## CuAl3 (111) surface (#221), 11.4 Å film
r²SCAN results
remark: doubtful
density of states within about 0.2 eV of the Fermi level: 0.357 states/eV per atom

## GeSi3O8 (#5), V_Si⁰ center (site 1 of 2), 24-atom cell
PBEsol results
net spin moment of the cell: 4 μB
largest spin moment on one atom: 0.797 μB

## InGa2As3 (#4), Si_Ga center (site 1 of 2), 1 in 8
PET-OMat-S (machine-learned potential) results
substitution energy: 1.0 eV

## Mn3IrN (#166)
r²SCAN results
remark: not the ground state
magnetic moment: 2.0 μB per atom

## Mg2Zn5O7 (#160), V_Zn⁰ center (site 3 of 5), 42-atom cell, from the pure elements
PBEsol results
formation energy: 5.5 eV

## Cd3HgSeTe3 (#8)
PET-OMat-S+D3(BJ) (machine-learned potential) results
formation energy: -0.3 eV per atom

## Nb2CN (11-20) surface (#166), 7.8 Å film
PBEsol results
density of states within about 0.2 eV of the Fermi level: 0.423 states/eV per atom

## CoIrNi2Si4 (P21/m)
PBE results
mean distance from Ir to its 10 nearest neighbours: 2.570 Å

## ZrTi2N3 (010) surface (#71), 8.8 Å film
PET-OMAD-S (machine-learned potential) results
surface energy: 1.3 J/m²

## KLaIrO4 (#107), N_O center (next to 1 Ir), 25% N
PBE results
remark: doubtful
density of states within about 0.4 eV of the Fermi level: 0.789 states/eV per atom

## AuAgAl (11-20) surface (#160), 4.4 Å film
PBEsol results
mean distance to the nearest neighbour: 2.556 Å
distance between the film's outermost nuclei: 3.008 Å
shortest distance between two atoms: 2.502 Å

## CoNi2B3 (Amm2)
PBE results
density of states within about 0.4 eV of the Fermi level: 0.407 states/eV per atom

## LiMg2 (#164), Pb_Mg center (next to 12 Mg), 1 in 16
r2SCAN+D3(BJ) results
remark: doubtful
density of states within about 0.4 eV of the Fermi level: 0.361 states/eV per atom

## PbC2O4 (#2)
rev-vdW-DF2 results
lattice constant a: 5.535 Å
lattice constant b: 5.668 Å
lattice constant c: 6.842 Å

## LaInO3 (#167)
PBEsol results
density: 7.186 g/cm³
mean distance to the nearest neighbour: 2.184 Å
lattice constant a: 5.885 Å
lattice constant c: 13.95 Å
mean distance from In to its 6 nearest neighbours: 2.150 Å

## Hf2ZrTiN4 (010) surface (#12), 4.7 Å film
PBEsol results
remark: doubtful: the cell isn't fully relaxed
work function: 3.4 eV

## PbCdI4 (P3m1), neutral I vacancy (site 1 of 4), 24-atom cell, from the pure elements
PBE+D3(BJ) results
formation energy: 2.6 eV

## Cs2HfCl6 (111) surface (#225), 11.9 Å film
SevenNet-l3i5 (machine-learned potential) results
surface energy: 0.0 J/m²

## FeGa3 (#136)
PET-OMat-S (machine-learned potential) results
formation energy: -0.2 eV per atom
experiment: formation enthalpy -99.2 kJ/mol, or -0.257 eV/atom (powder, 298 K, direct synthesis calorimetry)

## TiS2 (#164), V_Ti⁰ center, 27-atom cell, S-rich
PET-OMAD-S (machine-learned potential) results
remark: doubtful: it includes the strain energy of another functional's geometry
formation energy: 3.3 eV

## Li2AlInTe4 (#82)
MACE-MPA-0 (machine-learned potential) results
transverse speed of sound in a polycrystal: 1.706 km/s
elastic Debye temperature: 178.7 K

## Ge3Si (P-4m2)
GFN1-xTB (tight binding) results
calculated widest gap near the Fermi level: 0.203 eV
calculated gap between filled and empty levels: 0.203 eV

## 4H-ZnS (P63mc), Sb substituting for Zn (site 1 of 2), 1 in 16
PBE results
calculated widest gap near the Fermi level: 1.204 eV
calculated gap between filled and empty levels: 0.000 eV
experiment: undoped ZnS (4H, P63mc): band gap 3.85 eV

## Li2TaNbO6 (#146), V_Li⁰ center (site 2 of 2), 40-atom cell, from the pure elements
MACE-MPA-0 (machine-learned potential) results
formation energy: 4.1 eV

## GaAl5N6 (Cm)
PBE results
lattice constant a: 11.49 Å
lattice constant b: 3.143 Å
lattice constant c: 7.432 Å
density: 3.692 g/cm³
mean distance to the nearest neighbour: 1.905 Å
mean distance from Ga to its 4 nearest neighbours: 1.958 Å

## BiSb3Se6, neutral Se vacancy (site 1 of 6) in a sheet, 20-atom cell
PBEsol results
height between the outermost atoms: 6.811 Å
mean outward shift of the defect site's first shell of neighbours: -0.060 Å
largest shift of a host atom: 0.146 Å

## Ag2AlGaSe4 (I-4)
PBEsol results
bulk modulus: 61 GPa

## Ge3Si3N8 (#146), Ge_Si⁰ center, 28-atom cell, from the pure elements
PBE results
formation energy: 2.3 eV

## In2AlGaS6 (R3)
HSE03 results
calculated widest gap near the Fermi level: 1.792 eV
calculated gap between filled and empty levels: 1.792 eV

## LiAu3, film, in (111) orientation,, about 9 Å thick, with Pd for the outermost Au
vdW-DF-C09 results
density of states within about 0.2 eV of the Fermi level: 0.345 states/eV per atom

## OsRuB4 (Pmm2), (110) surface, 4.9 Å film
vdW-DF results
remark: doubtful: it includes the strain energy of another functional's geometry
surface energy: 2.1 J/m²

## Y2ScAlN4 (11-20) surface (#160), 8.2 Å film
PET-OMAD-S (machine-learned potential) results
surface energy: 2.1 J/m²